DFT results

We ran DFT-PBE on intermetallic MnFeNi2 in I4/mmm and found that its heat of formation is 0.00 eV per atom.

When Ag2Cu2NiPdSn2 in Pm (1 + 1 superlattice) is calculated with DFT-r2SCAN (remark: doubtful: it includes the strain energy of another functional's geometry), the heat of formation is -0.01 eV per atom.

We ran DFT-PBEsol on Li2CuHgSb2 (lithium copper mercury antimonide) in P3m1 (3 + 3 superlattice) and found that its heat of formation is -0.28 eV per atom.

We ran MACE-MPA-0 (machine-learned potential) on ordered CdTe0.25S0.25Se0.5 in P3m1 (1 + 1 superlattice) and found that its heat of formation is -0.58 eV per atom.

When Cs4PdPtC4 in P-3m1 (1 + 1 superlattice) is calculated with DFT (LDA) (remark: doubtful: it includes the strain energy of another functional's geometry), the heat of formation is 0.02 eV per atom.

We ran DFT-PBEsol on VWGe2Si2 in Cmmm (remark: doubtful: it includes the strain energy of another functional's geometry) and found that its heat of formation is -0.29 eV per atom.

When WSSe in P-6m2 is calculated with PET-OMAD-S+D3(BJ) (machine-learned potential), the heat of formation is -0.79 eV per atom.

When Cu2ScGaO4 (copper scandium gallium oxide) in P-6m2 (2 + 2 superlattice) is calculated with SevenNet-l3i5 (machine-learned potential), the heat of formation is -1.83 eV per atom.

When Fe2PtB3 (iron platinum boride) in Cmcm is calculated with MACE-MPA-0 (machine-learned potential) (remark: not the ground state; doubtful: it relaxed to a cell whose proportions differ from the given one's by over 8%), the heat of formation is -0.12 eV per atom.

We ran DFT-r2SCAN on aluminum arsenide in P63mc (remark: doubtful: it includes the strain energy of another functional's geometry) and found that its heat of formation is 0.28 eV per atom. Measurements on AlAs (F-43m) find a formation enthalpy of -116.3 kJ/mol, or -0.6027 eV/atom (298.15 K).

When NaLiMgGeO4 in C2/m (2 + 2 superlattice) is calculated with revPBE+D3(BJ) (remark: doubtful: it includes the strain energy of another functional's geometry), the heat of formation is -2.12 eV per atom.

When ordered InI0.5Br0.5 in Amm2 (3 + 3 superlattice) is calculated with PET-OMat-S+D3(BJ) (machine-learned potential), the heat of formation is -0.78 eV per atom.

We ran revPBE on TiNbCuRuAl4 in Pmm2 (1 + 1 superlattice) and found that its heat of formation is -0.31 eV per atom.

When Ba2AsPBr2 in Pc (2 + 2 superlattice) is calculated with DFT-PBEsol, the heat of formation is -1.01 eV per atom.

We ran SevenNet-l3i5 (machine-learned potential) on Ti2CoRuPt2Cu2 in Pmmm (2 + 2 superlattice) and found that its heat of formation is -0.46 eV per atom.

We ran DFT-PBE on MoGeSi in Cmcm (remark: doubtful: it includes the strain energy of another functional's geometry) and found that its heat of formation is -0.26 eV per atom.

When ZrSnS3Te in P2 (2 + 2 superlattice) is calculated with PET-OMAD-S (machine-learned potential), the heat of formation is -0.61 eV per atom.

We ran PBE+D3(BJ) on Ga2Al2AsP2Sb in Pm (remark: doubtful: it includes the strain energy of another functional's geometry) and found that its heat of formation is -0.30 eV per atom.

We ran DFT-PBE on Mn2Co2SbAs in P-4m2 (2 + 2 superlattice) and found that its heat of formation is -0.11 eV per atom.

We ran DFT (LDA) on ordered Ta0.5Nb0.5As0.5P0.5 in Cm (1 + 1 superlattice) (remark: doubtful: it includes the strain energy of another functional's geometry) and found that its heat of formation is -0.86 eV per atom.

When In2Ga2P2BiSb in P3m1 (2 + 2 superlattice) is calculated with DFT-PBEsol, the heat of formation is 0.01 eV per atom.

When CdHgSTe in Pmm2 is calculated with PET-OMat-S (machine-learned potential), the heat of formation is -0.32 eV per atom.

When marcasite-type ruthenium diantimonide is calculated with PET-OMat-S (machine-learned potential), the heat of formation is -0.22 eV per atom. When RuSb2 (Pnnm) is measured, the formation enthalpy is -50.4 kJ/mol, or -0.174 eV per atom (give or take 0.016, by direct synthesis calorimetry).

We ran PET-OMat-S (machine-learned potential) on Cd2SSe in P63mc and found that its heat of formation is -0.63 eV per atom.